Simulation summary

Formula  Symmetry  System  Functional  Remark  E_vac − E_VBM [eV]  measured
SrTaF7  P21/m  (010) surface  DFT (r2SCAN)  -  9.64  -
CaSe  P63/mmc  (11-24) surface  DFT (r2SCAN)  -  4.79  -
FeSbO4  #13  (11-1) face  DFT (r2SCAN)  -  7.17  -
CaMgCd2S4  Pc  (010) surface  DFT (r2SCAN)  -  5.93  -
Gd2FeN3  #71  (001) face  DFT (r2SCAN)  -  3.32  -
MgBe2N2  P-3m1  (01-11) surface  DFT (r2SCAN)  -  4.14  -
CuMg2AlTe4  #7  (010) face  r²SCAN+rVV10  -  5.28  -
TbBiCu2O2S2  P4mm  (100) surface  DFT (r2SCAN)  4f levels left out  3.90  -
MgPdTeO6  P321  (10-10) surface  DFT (r2SCAN)  -  7.21  -
SbSBr  Pnma  (101) surface  r²SCAN+rVV10  -  6.32  -
pyrite-type SnO2  #205  (111) face  DFT (r2SCAN)  -  8.02  SnO2 (rutile, P42/mnm): ionisation energy 8.5 eV
Ag2Cd2AlV3O12  #9  (010) face  DFT (PBEsol)  -  6.54  -
GdInBr6  #5  (001) face  r²SCAN+rVV10  -  7.66  -
Be2GaGeSiN5  C2221  (101) surface  DFT (r2SCAN)  -  5.97  -
BaB2O4  #148  (01-15) face  r²SCAN+rVV10  -  5.57  -
In2Ge2O7  #227  (110) face  DFT (r2SCAN)  -  6.80  -
CsNb3O6  #148  (0001) face  r²SCAN+rVV10  -  2.08  -
Ca3SnSe4  Cmmm  (021) surface  DFT (r2SCAN)  -  4.49  -
chalcopyrite-type LiPN2  -  (102) face  DFT (r2SCAN)  -  5.07  -
CsPt2Se3  #166  (0001) face  DFT (r2SCAN)  -  3.29  -
AsPSe3  #14  (010) face  r²SCAN+D4  -  5.65  -
LiMg4Zn2AlTe8  I-4m2  (112) surface  DFT (r2SCAN)  -  5.54  -
NaSr3Mn4O12  P-3m1  (11-20) surface  DFT (r2SCAN)  -  5.85  -
Mn2Sc3AlO8  #198  (100) face  r²SCAN+U  -  4.21  -
Rb4Hf5O12  #147  (0001) face  r²SCAN+rVV10  -  4.01  -
scheelite SrWO4  #88  (001) face  DFT (r2SCAN)  -  7.51  -
La2InAlO6  P21/c  (11-2) surface  DFT (r2SCAN)  -  6.11  -
NaYZn2S4  #164  (01-12) face  r²SCAN+rVV10  -  5.37  -
CsTlTi2O5  P21/c  (001) surface  DFT (r2SCAN)  -  5.11  -
MgCN2  #166  (01-12) face  DFT (r2SCAN)  -  5.67  -
OsInGaAl  #31  (110) face  r²SCAN+rVV10  -  4.61  -
CdSiAsP  #24  (102) face  r²SCAN+rVV10  -  5.46  -